Formula	Symmetry	System	Theory	Remark	Result	lab value
TiVC2	R-3m	-2% biaxial strain in the (11-20) plane	r²SCAN	-	c lattice constant 14.41 Å; calculated density 5.531 g/cm3; average nearest-neighbor distance 2.062 Å; distance from titanium to the closest atom in its first coordination shell 2.103 Å; first-shell Ti bond distance (max.) 2.133 Å; lattice strain perpendicular to the (11-20) planes 1.091 %	-
Cs2TiCl3Br3	R3m	at 1.5 GPa	GGA-PBEsol	-	atomic volume 28.7 Å³/atom	-
LaYTi2O6	P-3m1	-	GGA-PBE	doubtful	density of states within about 0.2 eV of the Fermi energy 0.493 states/eV per atom; spin polarization ratio near the Fermi energy 37.42 %	-
Cd3STe2	I-4m2	-	B3LYP	-	calculated E_gap 1.57 eV	-
SrTi2HfO6	R32	at 6 GPa	GGA-PBE	-	lattice parameter a 5.552 Å; c lattice constant 12.89 Å; calculated density 6.628 g/cm3; average nearest-neighbor distance 2.017 Å; distance from hafnium to the closest atom in its first coordination shell 2.043 Å; first-shell Hf bond distance (max.) 2.043 Å	-
HfGeTi2O8	Pmm2	+0.75% shear strain between [010] and [001]	r²SCAN0	-	calculated E_gap 4.99 eV	-
Hf2ZrTiO8	Pm	-	GGA-PBEsol	-	atomic volume 11.0 Å³/atom	-
TaWC2	R-3m	-1.5% biaxial strain in the (10-10) plane	GGA-PBE	-	lattice strain perpendicular to the (10-10) planes 1.186 %	-
NaO4I	I41/a	-1.2% uniaxial strain along [110]	HSE06@PBE	-	calculated E_gap 3.97 eV	-
MoFeB2	Pmc21	on the lattice of CrFeB2	RPBE	-	calculated E_gap 0.00 eV	-
Ge2Sc2S5	-	sheet	GGA-PBEsol	-	EA 5.10 eV	-
zinc-blende InP	-	-	PBE+D3(BJ)	-	atomic volume 25.6 Å³/atom	volume 25.27 Å³/atom (diffraction)
Th2S3-type Ti2O3	Pnma	-	PET-OMat-S (machine-learned potential)	-	atomic volume 9.2 Å³/atom	Ti2O3 (R-3c): volume 10.44 Å³/atom (diffraction)
InAlO3	P63/mmc	+1% biaxial strain in the (0001) plane	GGA-PBEsol	-	strain energy per atom 2.001 meV atom⁻¹; average in-plane normal stress (+ tensile, − compressive) 3.113 GPa	-
anatase-type SnO2	-	-1.2% biaxial strain in the (001) plane	r²SCAN	-	strain energy per atom 3.255 meV atom⁻¹; average in-plane normal stress (+ tensile, − compressive) -3.227 GPa	-
Pd3P2S8	P-3m1	-	rev-vdW-DF2	-	electron effective mass 1.00 m_0	-
PbHgSSe	R3m	at 1 GPa	DFT-LDA	-	atomic volume 23.0 Å³/atom	-
alpha-Li3AlH6	-	+2% uniaxial strain along [0001]	HSE06@PBE	-	calculated E_gap 4.53 eV	-
RuB2	Pmmn	-0.8% uniaxial strain along [100]	GGA-PBEsol	-	lowest zone-center optical phonon frequency (negative if imaginary) 139.4 cm⁻¹	-
TiVO4	Pnc2	-2.4% biaxial strain in the (100) plane	GGA-PBEsol	-	first-shell V bond distance (max.) 1.954 Å; lattice strain perpendicular to the (100) planes 2.110 %	-
RhAuPb4	I422	-0.8% uniaxial strain along [110]	PET-OMAD-S (machine-learned potential)	-	strain energy per atom 0.315 meV atom⁻¹; uniaxial stress (+ tensile, − compressive) -0.536 GPa	-
GeGa4Te7	P-3m1	-3% uniaxial strain along [1-100], other dimensions held	DFT-LDA	doubtful	density of states within about 0.4 eV of the Fermi energy 0.461 states/eV per atom	-
ordered Hf0.5Ti0.5Si2	F222	-1% uniaxial strain along [001]	GGA-PBE	-	lattice parameter a 4.953 Å; lattice parameter b 8.477 Å; c lattice constant 8.664 Å; calculated density 6.184 g/cm3; average nearest-neighbor distance 2.578 Å; distance from silicon to the closest atom in its first coordination shell 2.560 Å	-
GdW4Si2	Pnnm	-	PBE+U	-	atomic volume 18.2 Å³/atom	-